Calculated properties

When Ba2AuAs (R-3m) is calculated with PET-OMAD-S (machine-learned potential), the Voigt–Reuss–Hill shear modulus is 11.75 GPa, the Young's modulus (Voigt–Reuss–Hill average) is 30.50 GPa, the C11 is 50.99 GPa, the C12 is 19.64 GPa, the C13 is 22.89 GPa and the C33 is 22.02 GPa.
As measured, ZnSe (F-43m) at ambient pressure has a shear modulus of 29.1 GPa and a Young's modulus of 70 GPa (polycrystal, CVD). We ran PET-OMAD-S (machine-learned potential) on wurtzite ZnSe (P63mc) (at 4 GPa) and found that its Voigt–Reuss–Hill shear modulus is 27.68 GPa, its Young's modulus (Voigt–Reuss–Hill average) is 74.35 GPa, its C11 is 117.7 GPa, its C12 is 64.15 GPa, its C13 is 51.43 GPa and its C33 is 140.8 GPa.
When Ag2AlGaS3Te (P1) is calculated with MACE-MPA-0 (machine-learned potential), the Voigt–Reuss–Hill shear modulus is 16.15 GPa, the Young's modulus (Voigt–Reuss–Hill average) is 43.48 GPa, the Γ-point frequency of the computational cell's topmost phonon branch is 389.3 cm⁻¹, the formation energy referenced to the C2 phases of Ag2Al2S3Te and Ag2Ga2S3Te is -1.124 meV atom⁻¹, the Poisson's ratio from the Hill-averaged bulk and shear moduli is 0.346 and the polycrystalline longitudinal elastic wave velocity vl is 3.864 km s⁻¹.
We ran PET-OMAD-S (machine-learned potential) on Cu3VO3Te (R3m) and found that its Voigt–Reuss–Hill shear modulus is 23.21 GPa, its Young's modulus (Voigt–Reuss–Hill average) is 60.42 GPa, its C11 is 95.17 GPa, its C12 is 41.61 GPa, its C13 is 37.73 GPa and its C33 is 53.91 GPa.
When Sr2Zn2In2Al3Ga (C2) is calculated with PET-OMat-S (machine-learned potential), the Voigt–Reuss–Hill shear modulus is 25.36 GPa, the Young's modulus (Voigt–Reuss–Hill average) is 63.90 GPa, the Poisson's ratio from the Hill-averaged bulk and shear moduli is 0.260, the polycrystalline longitudinal elastic wave velocity vl is 3.994 km s⁻¹, the speed of sound (shear waves, polycrystal) is 2.274 km s⁻¹ and the Debye temperature ΘD from the average sound velocity is 263.7 K.
When CaPbTi2O6 (Amm2) is calculated with DFT (r2SCAN), the Voigt–Reuss–Hill shear modulus is 50.19 GPa, the Young's modulus (Voigt–Reuss–Hill average) is 126.8 GPa, the Poisson's ratio from the Hill-averaged bulk and shear moduli is 0.263, the polycrystalline longitudinal elastic wave velocity vl is 5.216 km s⁻¹ and the speed of sound (shear waves, polycrystal) is 2.957 km s⁻¹.
We ran PET-MAD-S 1.6 (machine-learned potential) on InGaAl3P5 (R3m) and found that its Voigt–Reuss–Hill shear modulus is 43.46 GPa, its Young's modulus (Voigt–Reuss–Hill average) is 109.5 GPa, its C11 is 141.1 GPa, its C12 is 47.22 GPa, its C13 is 37.71 GPa and its C33 is 158.3 GPa.
When Li5Ni (P-62m) is calculated with MACE-MPA-0 (machine-learned potential), the Voigt–Reuss–Hill shear modulus is 8.88 GPa, the Young's modulus (Voigt–Reuss–Hill average) is 23.99 GPa, the C11 is 34.98 GPa, the C12 is 24.38 GPa, the C13 is 17.15 GPa and the C33 is 53.96 GPa.
When Mn2CoRu3Sn2 (Fmmm) is calculated with MACE-MPA-0 (machine-learned potential), the Voigt–Reuss–Hill shear modulus is 91.85 GPa, the Young's modulus (Voigt–Reuss–Hill average) is 238.1 GPa, the Γ-point frequency of the computational cell's topmost phonon branch is 260.1 cm⁻¹, the formation energy referenced to the P4/mmm phases of MnCo2Sn and MnRu2Sn is 29.44 meV atom⁻¹, the Poisson's ratio from the Hill-averaged bulk and shear moduli is 0.296 and the polycrystalline longitudinal elastic wave velocity vl is 5.672 km s⁻¹.
We ran PET-OMAD-S (machine-learned potential) on Ru4HfSi3 (Im-3m) and found that its Voigt–Reuss–Hill shear modulus is 122.1 GPa, its Young's modulus (Voigt–Reuss–Hill average) is 314.2 GPa, its Γ-point frequency of the computational cell's topmost phonon branch is 296.6 cm⁻¹, its formation energy referenced to the Pm-3m phases of RuSi and RuHf is -11.26 meV atom⁻¹, its Poisson's ratio from the Hill-averaged bulk and shear moduli is 0.287 and its polycrystalline longitudinal elastic wave velocity vl is 6.268 km s⁻¹.
We ran PET-OMat-S (machine-learned potential) on Cd6S5Te (Cm) and found that its Voigt–Reuss–Hill shear modulus is 15.61 GPa, its Young's modulus (Voigt–Reuss–Hill average) is 42.33 GPa, its Poisson's ratio from the Hill-averaged bulk and shear moduli is 0.356, its polycrystalline longitudinal elastic wave velocity vl is 3.807 km s⁻¹, its speed of sound (shear waves, polycrystal) is 1.802 km s⁻¹ and its Debye temperature ΘD from the average sound velocity is 199.5 K.
We ran PET-OMAD-S (machine-learned potential) on SrMg2InSn (I4mm) and found that its Voigt–Reuss–Hill shear modulus is 21.80 GPa, its Young's modulus (Voigt–Reuss–Hill average) is 54.85 GPa, its C11 is 56.17 GPa, its C12 is 27.30 GPa, its C13 is 24.76 GPa and its C33 is 76.91 GPa.
When SrAu2Sn2 (P21/m) is calculated with PET-OMat-S (machine-learned potential), the Voigt–Reuss–Hill shear modulus is 11.50 GPa, the Young's modulus (Voigt–Reuss–Hill average) is 32.37 GPa, the Poisson's ratio from the Hill-averaged bulk and shear moduli is 0.408, the polycrystalline longitudinal elastic wave velocity vl is 2.836 km s⁻¹, the speed of sound (shear waves, polycrystal) is 1.120 km s⁻¹ and the Debye temperature ΘD from the average sound velocity is 127.5 K.
We ran PET-OMat-S (machine-learned potential) on Mo6As5P (P-62m) and found that its Voigt–Reuss–Hill shear modulus is 113.8 GPa, its Young's modulus (Voigt–Reuss–Hill average) is 283.4 GPa, its Γ-point frequency of the computational cell's topmost phonon branch is 356.9 cm⁻¹, its formation energy referenced to the P-6m2 phases of MoP and MoAs is 4.658 meV atom⁻¹, its Poisson's ratio from the Hill-averaged bulk and shear moduli is 0.245 and its polycrystalline longitudinal elastic wave velocity vl is 6.297 km s⁻¹.
When Pt4AgCu5 (Pmmm) is calculated with EAM (force field), the Voigt–Reuss–Hill shear modulus is 46.49 GPa, the Young's modulus (Voigt–Reuss–Hill average) is 126.8 GPa, the Poisson's ratio from the Hill-averaged bulk and shear moduli is 0.364, the polycrystalline longitudinal elastic wave velocity vl is 3.780 km s⁻¹, the speed of sound (shear waves, polycrystal) is 1.746 km s⁻¹ and the Debye temperature ΘD from the average sound velocity is 248.2 K.
We ran PET-OMAD-S (machine-learned potential) on BeZn2STe2 (P63mc) and found that its Voigt–Reuss–Hill shear modulus is 29.95 GPa, its Young's modulus (Voigt–Reuss–Hill average) is 76.72 GPa, its C11 is 97.72 GPa, its C12 is 38.67 GPa, its C13 is 31.58 GPa and its C33 is 127.7 GPa.
We ran SevenNet-0 (machine-learned potential) on Rb3La3S3Te2Se (Cm) and found that its Voigt–Reuss–Hill shear modulus is 13.65 GPa, its Young's modulus (Voigt–Reuss–Hill average) is 35.03 GPa, its Poisson's ratio from the Hill-averaged bulk and shear moduli is 0.283, its polycrystalline longitudinal elastic wave velocity vl is 3.226 km s⁻¹, its speed of sound (shear waves, polycrystal) is 1.776 km s⁻¹ and its Debye temperature ΘD from the average sound velocity is 179.7 K.
Measurements on SnO2 (P42/mnm) find a shear modulus of 101.8 GPa (rutile), a Young's modulus of 230 GPa (typical, dense ceramic), a C11 of 262 GPa (single crystal, ultrasonic pulse superposition), a C12 of 177.2 GPa (single crystal), a C13 of 155.5 GPa (cassiterite (rutile structure), 298 K) and a C33 of 449.6 GPa (single crystal). When rutile SnO2 (P42/mnm) is calculated with PET-OMAD-S (machine-learned potential), the Voigt–Reuss–Hill shear modulus is 46.97 GPa, the Young's modulus (Voigt–Reuss–Hill average) is 129.8 GPa, the C11 is 186.7 GPa, the C12 is 185.9 GPa, the C13 is 136.5 GPa and the C33 is 387.4 GPa.
We ran MACE-MPA-0 (machine-learned potential) on Cd6STe5 (C2/m) and found that its Voigt–Reuss–Hill shear modulus is 17.20 GPa, its Young's modulus (Voigt–Reuss–Hill average) is 45.40 GPa, its Poisson's ratio from the Hill-averaged bulk and shear moduli is 0.320, its polycrystalline longitudinal elastic wave velocity vl is 3.105 km s⁻¹, its speed of sound (shear waves, polycrystal) is 1.599 km s⁻¹ and its Debye temperature ΘD from the average sound velocity is 176.3 K.
We ran MACE-MPA-0 (machine-learned potential) on CdMg2SO2 (Cm) and found that its Voigt–Reuss–Hill shear modulus is 23.92 GPa, its Young's modulus (Voigt–Reuss–Hill average) is 64.78 GPa, its Γ-point frequency of the computational cell's topmost phonon branch is 513.9 cm⁻¹, its formation energy referenced to the P3m1 phases of CdMg2O3 and CdMg2S3 is 70.06 meV atom⁻¹, its Poisson's ratio from the Hill-averaged bulk and shear moduli is 0.354 and its polycrystalline longitudinal elastic wave velocity vl is 5.308 km s⁻¹.
When Ga2S5 (I4/m) is calculated with DFT (PBEsol), the Voigt–Reuss–Hill shear modulus is 27.50 GPa, the Young's modulus (Voigt–Reuss–Hill average) is 63.36 GPa, the C11 is 72.14 GPa, the C12 is -13.03 GPa and the C13 is 14.25 GPa.
When GaIn4BAs6 (Cm) is calculated with PET-OMat-S+D3(BJ) (machine-learned potential), the Voigt–Reuss–Hill shear modulus is 27.55 GPa, the Young's modulus (Voigt–Reuss–Hill average) is 71.78 GPa, the Γ-point frequency of the computational cell's topmost phonon branch is 565.9 cm⁻¹, the Poisson's ratio from the Hill-averaged bulk and shear moduli is 0.303, the empirically estimated Vickers hardness is 4.159 GPa and the polycrystalline longitudinal elastic wave velocity vl is 4.197 km s⁻¹.
When NaLiCuPS4 (I-4) is calculated with DFT (PBEsol), the Voigt–Reuss–Hill shear modulus is 14.92 GPa, the Young's modulus (Voigt–Reuss–Hill average) is 40.06 GPa, the C11 is 74.25 GPa, the C12 is 36.78 GPa, the C13 is 37.61 GPa and the C33 is 39.28 GPa.
When ScInNb2O8 (P2) is calculated with DFT (PBEsol), the Voigt–Reuss–Hill shear modulus is 64.43 GPa, the Young's modulus (Voigt–Reuss–Hill average) is 171.9 GPa, the Γ-point frequency of the computational cell's topmost phonon branch is 798.9 cm⁻¹, the formation energy referenced to the P2/c phases of InNbO4 and ScNbO4 is 4.466 meV atom⁻¹, the Poisson's ratio from the Hill-averaged bulk and shear moduli is 0.334 and the polycrystalline longitudinal elastic wave velocity vl is 6.827 km s⁻¹.
We ran PET-OMat-S (machine-learned potential) on YPtAuAg (I-4m2) and found that its Voigt–Reuss–Hill shear modulus is 33.44 GPa, its Young's modulus (Voigt–Reuss–Hill average) is 91.54 GPa, its C11 is 139.6 GPa, its C12 is 91.59 GPa, its C13 is 104.9 GPa and its C33 is 183.0 GPa.
When Cs3KAuI2Cl (Pm) is calculated with DFT (PBEsol), the Voigt–Reuss–Hill shear modulus is 5.14 GPa, the Young's modulus (Voigt–Reuss–Hill average) is 13.35 GPa, the Poisson's ratio from the Hill-averaged bulk and shear moduli is 0.300, the polycrystalline longitudinal elastic wave velocity vl is 2.082 km s⁻¹ and the speed of sound (shear waves, polycrystal) is 1.113 km s⁻¹.
When Na2KPO4 (I-42m) is calculated with MACE-MPA-0 (machine-learned potential), the Voigt–Reuss–Hill shear modulus is 22.68 GPa, the Young's modulus (Voigt–Reuss–Hill average) is 58.15 GPa, the C11 is 103.5 GPa, the C12 is 17.60 GPa, the C13 is 35.65 GPa and the C33 is 42.97 GPa.
When Nb2V3Cr (Cmmm) is calculated with PET-OMat-S (machine-learned potential), the Voigt–Reuss–Hill shear modulus is 15.28 GPa, the Young's modulus (Voigt–Reuss–Hill average) is 44.54 GPa, the Γ-point frequency of the computational cell's topmost phonon branch is 270.9 cm⁻¹, the formation energy referenced to the Cmmm phases of V5Cr and Nb5Cr is 48.25 meV atom⁻¹, the Poisson's ratio from the Hill-averaged bulk and shear moduli is 0.457 and the polycrystalline longitudinal elastic wave velocity vl is 5.156 km s⁻¹.
When In4Bi3Se (I-42m) is calculated with SevenNet-0 (machine-learned potential), the Voigt–Reuss–Hill shear modulus is 7.99 GPa, the Young's modulus (Voigt–Reuss–Hill average) is 22.16 GPa, the C11 is 41.51 GPa, the C12 is 28.43 GPa, the C13 is 28.04 GPa and the C33 is 41.56 GPa.
We ran DFT (LDA) on Na2LiRhH6 (Fm-3m) and found that its Voigt–Reuss–Hill shear modulus is 36.84 GPa, its Young's modulus (Voigt–Reuss–Hill average) is 87.51 GPa, its C11 is 91.50 GPa, its C12 is 24.27 GPa, its C44 is 39.17 GPa and its Poisson's ratio from the Hill-averaged bulk and shear moduli is 0.188.
We ran MACE-MPA-0 (machine-learned potential) on AlInO2 (I4mm) and found that its Voigt–Reuss–Hill shear modulus is 41.84 GPa, its Young's modulus (Voigt–Reuss–Hill average) is 110.1 GPa, its C11 is 147.8 GPa, its C12 is 122.1 GPa, its C13 is 50.04 GPa and its C33 is 162.8 GPa.
We ran SevenNet-0 (machine-learned potential) on Pb4SSe2Te (Cmmm) and found that its Voigt–Reuss–Hill shear modulus is 18.81 GPa, its Young's modulus (Voigt–Reuss–Hill average) is 49.03 GPa, its Poisson's ratio from the Hill-averaged bulk and shear moduli is 0.303, its polycrystalline longitudinal elastic wave velocity vl is 2.931 km s⁻¹, its speed of sound (shear waves, polycrystal) is 1.557 km s⁻¹ and its Debye temperature ΘD from the average sound velocity is 165.5 K.